First-principles data

r2SCAN gives Ga4NbO8 (C2/m) a formation energy from the elements of -2.2 eV atom⁻¹.
r2SCAN predicts that Ti3C2H (R3m) has a formation energy from the elements of -0.9 eV atom⁻¹.
In experiments on Al2 Te3 (phase not stated), the formation enthalpy is -78 kcal/mol (298 K, combustion microbomb calorimetry). r2SCAN gives Al2 Te3 (Cc, no. 9) a formation energy from the elements of -0.5 eV atom⁻¹.
Measurements on SrC2 (I4/mmm) find a formation enthalpy of -18 kcal/mol (298 K). r2SCAN predicts that SrC2-I has a formation energy from the elements of -0.1 eV atom⁻¹.
As measured, Ag1 Te1 Tl1 (Pnma) has a formation enthalpy of -64 kJ/mol, or -0.22 eV per atom (at 298 K, by electromotive force measurements). HSE06 predicts that Ag1 Te1 Tl1 (Pnma, no. 62) has a formation energy from the elements of -0.3 eV atom⁻¹.
r2SCAN predicts that Fe4 Li8 O11 (P1, no. 1) has a formation energy from the elements of -1.9 eV atom⁻¹.
r2SCAN+rVV10 gives Au2 S4 Sn1 Sr1 (I222, no. 23) a formation energy from the elements of -0.8 eV atom⁻¹.
r2SCAN gives Al1 Cs1 K2 O3 (C2/m, no. 12) a formation energy from the elements of -2.1 eV atom⁻¹.
HSE06 gives MgZnS2 (P-4m2) a formation energy from the elements of -1.3 eV atom⁻¹.
r2SCAN predicts that Hf3 N1 Zr1 (C2/m, no. 12) has a formation energy from the elements of -0.8 eV atom⁻¹.
r2SCAN0 predicts that Ba3P6O6N8 (P-3) has a formation energy from the elements of -1.9 eV atom⁻¹.
r2SCAN+rVV10 gives Br2 Ca3 O6 Te2 (C2/m, no. 12) a formation energy from the elements of -2.2 eV atom⁻¹.